At the r²SCAN+rVV10 level, CuAgCs2O2 (space group C2/m) shows a volume of 27.0 Å³ per atom.
At the r2SCAN level, RuLaGe (space group P4/nmm) shows a density of 7.80 g/cm³, an energy above competing phases of -23 meV/atom, a cohesive energy of 5.45 eV/atom and a states at Fermi level of 0.81 per eV per atom.
According to r²SCAN, from the optical spectrum, PdRhMg2Sb2 (space group P-4m2) has a plasma energy of the free electrons of 5.55 eV.
According to r2SCAN, Cd2Mg3N (space group P-3m1) has a formation energy of -0.37 eV per atom.
At the r²SCAN+rVV10 level, PtK2As2 (space group Cmcm) shows a volume of 26.6 Å³ per atom.
According to r2SCAN, Na2Si2O5 (space group Pna21) has a volume of 12.9 Å³ per atom. In the lab, Na2Si2O5 (Pna21) shows a volume of 13.07 Å³/atom (diffraction).
At the r2SCAN level, CaAs (space group Fm-3m) (remark: the magnetic order is undecided) shows a magnetic moment of 0.23 μB per atom.
At the r2SCAN level, CeZnAsN (space group P4/nmm) shows a volume of 17.9 Å³ per atom.
At the perturbation theory (r²SCAN) level, PdPtSBr2 (space group Cm) (temperature: 300, bands: hse06, carriers: electrons, doping: 19) shows an electronic permittivity, as AMSET was given it of 8.1.
At the r²SCAN+rVV10 level, Hg2CaCl6 (space group C2/m) shows a density of 4.40 g/cm³, an energy above competing phases of 19 meV/atom and a cohesive energy of 2.77 eV/atom.
At the r2SCAN level, Sr2ThS3 (space group C2/m) shows a density of 5.44 g/cm³, an energy above competing phases of 120 meV/atom, a cohesive energy of 5.27 eV/atom and a states at Fermi level of 0.50 per eV per atom.
At the vdW-DF3-opt2 level, SbOI (antimonyl iodide) (space group Cmce) shows a magnetic moment of 0.00 μB per atom.
At the r2SCAN level, BeMoNbB2 (space group Cmcm) shows a volume of 10.2 Å³ per atom.
At the r²SCAN+rVV10, averaged at 300 K level, ZnCl2 (zinc dichloride) (space group R-3m) shows a mean hole mass of 1.981 mₑ.
According to r2SCAN, GaNb4ScSi2 (space group C2/m) has a formation energy of -0.64 eV per atom.
At the r²SCAN+rVV10 level, BaZnV2O7 (barium zinc pyrovanadate) (space group P21/c) shows a formation energy of -2.68 eV per atom.
According to PBEsol, Be2Ni2CoSi2 (space group R-3m) has a density of 5.75 g/cm³ and a states at Fermi level of 0.25 per eV per atom.
At the r²SCAN+U level, Na3GaF6 (sodium hexafluorogallate) (space group C2/m) shows a calculated least direct gap of 7.06 eV.
At the linear response in PBEsol level, SbPo (space group Fm-3m) shows an electron-phonon coupling λ of 0.77.
According to r²SCAN+rVV10, γ-lead orthovanadate has an electron effective mass of 5.04 electron masses.
At the r²SCAN+rVV10 level, CsSnF3 (cesium tin fluoride) (space group Pm-3m) shows a formation energy of -2.62 eV per atom.
According to r2SCAN, AlBe3LiS5 (space group P1) has a magnetic moment of 0.00 μB per atom.
According to r2SCAN, Tb2Pd2In (space group Immm) has a density of 9.72 g/cm³, an energy above competing phases of 55 meV/atom and a states at Fermi level of 0.58 per eV per atom.
At the r2SCAN level, InVO4 (indium vanadate) (space group Cmcm) shows a static permittivity behind the polarons of 8.9.